| crystal | space group | method | formation energy [eV per atom] | experiment |
|---|---|---|---|---|
| tetragonal Au1 Pt1 Zn2 | No. 123 | DFT (r2SCAN) | -0.42 | - |
| rhombohedral S2 Sc1 Zr1 | No. 166 | DFT (r2SCAN) | -1.85 | - |
| SrNiSn4 | Cmcm | DFT (r2SCAN) | -0.30 | - |
| Sr2OsN3 | Imm2 | rev-vdW-DF2 | -0.64 | - |
| tetragonal Ge2 Ir2 Sr1 | No. 139 | DFT (r2SCAN) | -0.72 | - |
| tetragonal Ca1 Ni2 P2 | No. 139 | DFT (r2SCAN) | -0.93 | - |
| ZrNiGa | P-62m | DFT (r2SCAN) | -0.69 | - |
| fluorite-type scandium dihydride | No. 225 | DFT (r2SCAN) | -0.75 | formation enthalpy = -201 kJ/mol |
| tetragonal Cu1 Ge1 In1 S4 | No. 82 | r2SCAN+rVV10 | -0.54 | - |
| RbAlO2 | Fd-3m | DFT (r2SCAN) | -2.75 | - |
| cubic Cu2 Ni1 Pd1 | No. 225 | DFT (r2SCAN) | 0.04 | - |
| monoclinic B2 Nb1 O6 Rb1 | No. 9 | DFT (r2SCAN) | -2.71 | - |
| hexagonal sodium bismuthide | No. 194 | DFT (r2SCAN) | -0.51 | formation enthalpy = -191 kJ/mol, or -0.494 eV/atom |
| orthorhombic silver monofluoride | No. 63 | DFT (r2SCAN) | -1.15 | AgF (NaCl type, Fm-3m): formation enthalpy = -48.5 kcal/mol (298 K) |
| cubic Al1 Cd1 Li2 | No. 216 | DFT (PBEsol) | -0.23 | - |
| LaCo2Al9 | P6/mmm | DFT (r2SCAN) | -0.42 | - |
| RhVO4 | Cmcm | DFT (r2SCAN) | -1.86 | - |
| hexagonal Nb1 Te2 Tl1 | No. 187 | optB88-vdW | -0.34 | - |
| trigonal As4 Be2 Ca3 Cu2 | No. 164 | r2SCAN+rVV10 | -0.84 | - |
| LiPd2H | I4/mmm | DFT (PBEsol) | -0.34 | - |
| hexagonal Ca1 Ni2 Zn3 | No. 191 | DFT (r2SCAN) | -0.31 | - |
| CaLa2SbPo2 | P-3m1 | r2SCAN+rVV10 | -1.58 | - |
| tetragonal Nb1 O5 V1 | No. 85 | DFT (r2SCAN) | -2.71 | - |
| orthorhombic Ba5 O4 Te1 | No. 71 | DFT (r2SCAN) | -2.58 | - |
| tetragonal La1 Lu5 Pd4 | No. 123 | DFT (r2SCAN) | -0.74 | - |
| NaLiAu4 | F-43m | DFT (r2SCAN) | -0.36 | - |
| orthorhombic Ac2 Ca1 Te7 | No. 63 | r2SCAN+rVV10 | -1.34 | - |
| hexagonal O11 Sr1 Ta4 | No. 182 | r2SCAN+rVV10 | -3.26 | - |
| TlAg2Te2 | I4/mmm | DFT (r2SCAN) | -0.17 | - |
| monoclinic H5 Na5 O4 | No. 8 | DFT (r2SCAN) | -1.24 | - |
| orthorhombic Ag1 Bi1 Br2 S1 | No. 63 | r2SCAN+rVV10 | -0.57 | - |
| trigonal Au1 Cs2 Pt1 | No. 164 | r2SCAN+rVV10 | -0.21 | - |